trigonal Ni4Cu5Sn3 in P3m1 | r²SCAN (remark: doubtful: it includes the strain energy of another functional's geometry) | energy of formation 0.0 eV per atom
TiBiSc2O6 in R32 | MACE-MPA-0 (machine-learned potential) | energy of formation -2.8 eV per atom
cadmium thiogallate (CdGa2S4) | PET-OMAD-S (machine-learned potential) | energy of formation -0.7 eV per atom
orthorhombic Cs2VF5 in Cmcm | PBE+U | energy of formation -3.1 eV per atom
hexagonal ordered Si0.5Ge0.5 in P6_3/mmc | PBE | energy of formation 0.3 eV per atom
rhombohedral Ti2Si3C3Sn2 in R3m | PBEsol | energy of formation 0.3 eV per atom
TaWO4 in P-421m | PBEsol | energy of formation -2.3 eV per atom
monoclinic ZrTi5N6 in C2/m | PET-OMat-S (machine-learned potential) | energy of formation -1.8 eV per atom
tetragonal CeGa2Al2 in I4/mmm | PBE | energy of formation -0.4 eV per atom
cubic PbSiO3 in Pm-3m | r²SCAN | energy of formation -2.0 eV per atom [lab value: PbSiO3 (phase not stated): formation enthalpy = -1145.7 kJ/mol (298 K)]
monoclinic ordered PbSe0.5Te0.5 in Cm | LAK (remark: doubtful: it includes the strain energy of another functional's geometry) | energy of formation -0.5 eV per atom
trigonal YGaAl4N6 in P3m1 | SevenNet-0 (machine-learned potential) | energy of formation -1.2 eV per atom
trigonal LaTiSc2O6 in P-3m1 | SevenNet-0 (machine-learned potential) | energy of formation -3.2 eV per atom
orthorhombic YAgTi2O6 in Pmn2_1 | PW91 | energy of formation -2.8 eV per atom
BaSrZr2O6 in R3m | PBE (remark: doubtful: it includes the strain energy of another functional's geometry) | energy of formation -3.2 eV per atom
orthorhombic Ba2OBr2 in Cmmm | SevenNet-0 (machine-learned potential) | energy of formation -2.4 eV per atom
PtSi in Pm-3m | PBE (remark: doubtful: it includes the strain energy of another functional's geometry) | energy of formation -0.2 eV per atom [lab value: PtSi (Pnma): formation enthalpy = -120 kJ/mol (298.15 K)]
MgCdZn2O4 in P3m1 | MACE-MPA-0 (machine-learned potential) | energy of formation -1.7 eV per atom
tetragonal Au2Cu2InSb in I4mm | PBEsol | energy of formation -0.1 eV per atom
rhombohedral TiMnO3 in R3c | LDA (remark: not the ground state; doubtful: it includes the strain energy of another functional's geometry) | energy of formation -2.6 eV per atom [lab value: TiMnO3 (R-3): formation enthalpy = -1355.6 kJ/mol (298 K)]
monoclinic ordered PdGe0.5Si0.5 in P2_1 | PET-OMat-S (machine-learned potential) | energy of formation -0.4 eV per atom
rhombohedral LaBiFe2O6 in R3, FM state | PBEsol (remark: doubtful) | energy of formation -1.9 eV per atom
monoclinic Sc2Cd3SnO8 in Cm | r²SCAN | energy of formation -2.2 eV per atom
hexagonal MoN in P6_3/mmc | r²SCAN | energy of formation -0.5 eV per atom [lab value: MoN (phase not stated): formation enthalpy = -17 kcal/mol, or -0.369 eV/atom]